First-principles data

DFT-PBEsol predicts that CsAuCdSe2 in Cmme (-1.5% biaxial strain in the (001) plane) (remark: without LO-TO splitting) has a highest zone-center phonon of 231 cm⁻¹. SevenNet-l3i5 (machine-learned potential) gives RhPt2Al2 in P-3m1, no. 164 a bulk modulus of 189 GPa. DFT-r2SCAN predicts that MoNiSn in P63/mmc (remark: doubtful: a missing or small moment may come from starting with too little spin, or none) has a resistivity times mean free path, ρλ (along c) of 9.617 10⁻¹⁶ Ω m². DFT-HSE06 gives AgB in P-3m1, no. 164 (remark: doubtful: it includes the strain energy of another functional's geometry) a formation energy of 0.52 eV per atom. r2SCAN+rVV10 predicts that MgNb2Rh3 in P4/mmm, no. 123 has a formation energy of -0.47 eV per atom. DFT-PBEsol gives Ga3AlP2N2 in Amm2 a shear modulus (Hill average) of 64.93 GPa, a Young's modulus (Hill average) of 165.0 GPa, a Poisson's ratio (Hill average) of 0.271, a Vickers hardness (empirical estimate) of 9.804 GPa, a longitudinal speed of sound in a polycrystal of 6.819 km/s and a transverse speed of sound in a polycrystal of 3.823 km/s. DFT-r2SCAN predicts that Ta7Pt in I4/mmm (-1% uniaxial strain along [100]) has a density of states within about 0.2 eV of the Fermi level of 0.673 states/eV per atom, an energy relative to the unstrained cell of 1.235 meV/atom and a uniaxial stress, positive in tension of -2.177 GPa. LDA+SOC gives KRbNaInF6 in F-43m, no. 216 (remark: doubtful) a hole mass (harmonic mean over directions) of 2.967 m_e. r2SCAN+rVV10 gives TlF in P4/nmm (at 1 GPa) a lowest optical phonon at the zone centre (negative if imaginary) of 41.10 cm⁻¹. DFT-HSE06 predicts that orthorhombic platinum silicide ([010], [100] shear strain component = +4.5%) (remark: without LO-TO splitting) has a highest zone-center phonon of 422 cm⁻¹. DFT-PBEsol predicts that HfPdSi in Pnma (remark: without LO-TO splitting) has a highest zone-center phonon of 369 cm⁻¹. DFT-HSE06 gives Ta3ZrVN5 in P3m1, no. 156 a formation energy of -1.25 eV per atom. When Al2O3 (R-3c) at ambient pressure is measured, the thermal conductivity is 37.7 W/(m K) (in the basal plane, 295 K, lock-in micro-thermography). When Al2O3 (corundum, R-3c) at ambient pressure is measured, the thermal conductivity is 38.9 W/(m K) (along c, 298 K). When Al2O3 (phase not stated) at ambient pressure is measured, the thermal conductivity is 0.35 W/(cm K) (ceramic, 99.7 HF grade). PET-OMat-S (machine-learned potential) predicts that Al2O3 in P63/mmc (at 12 GPa) has a mean lattice thermal conductivity at 300 K of 21.66 W/(m K), a lattice thermal conductivity across the c axis at 300 K of 21.49 W/(m K), a lattice thermal conductivity along the c axis at 300 K of 21.99 W/(m K) and a mean lattice thermal conductivity at 300 K with a single isotope of each element of 21.68 W/(m K). PET-OMAD-S (machine-learned potential) gives SrPdAs in P63/mmc (remark: without LO-TO splitting) a highest zone-center phonon of 232 cm⁻¹. rVV10 gives KSnFI2 in P2_1/m, no. 11 ((001) plane strained biaxially by +3%) a lowest optical phonon at the zone centre (negative if imaginary) of 32.95 cm⁻¹. DFT-r2SCAN gives Ta4NbW in C2/m a mean distance from Ta to its 8 nearest neighbours of 2.853 Å and a mean distance from Nb to its 8 nearest neighbours of 2.833 Å. DFT-PBEsol gives LiHfRhPb in F-43m, no. 216 a bulk modulus of 132 GPa. When unstrained Si (Ia-3) is measured, the volume is 18.26 Å³/atom (diffraction). SCC-DFTB (tight binding) gives silicon-III ((001) plane strained biaxially by -2%) a volume of 18.0 Å³ per atom. DFT-HSE06 gives Mg2Zn2S3Te in R3m (+1.5% biaxial strain in the (0001) plane) a lattice constant a of 4.094 Å, a lattice constant c of 39.85 Å, a density of 3.472 g/cm³, a mean distance to the nearest neighbour of 2.430 Å, a shortest distance from Zn to its first shell of neighbours of 2.345 Å and a longest distance from Zn to its first shell of neighbours of 2.460 Å. rSCAN predicts that TaCu3 in P4/mmm, no. 123 has a volume of 13.2 Å³ per atom. AM05 predicts that ordered HgS0.5Te0.5 in R3m, no. 160 has a density of states within about 0.2 eV of the Fermi level of 0.044 states/eV per atom. DFT-HSE06 gives BaRuN in P4_2/mmc, no. 131 a density of states within about 0.2 eV of the Fermi level of 0.360 states/eV per atom. In experiments on NbRhSi (Pnma), the volume is 14.48 Å³/atom (diffraction). WC predicts that NbRhSi in F-43m, no. 216 has a volume of 16.8 Å³ per atom. optB86b-vdW gives TiCu7 in Fm-3m (on the lattice of TiIr7) (remark: doubtful) a magnetic moment of 0.10 μB per atom.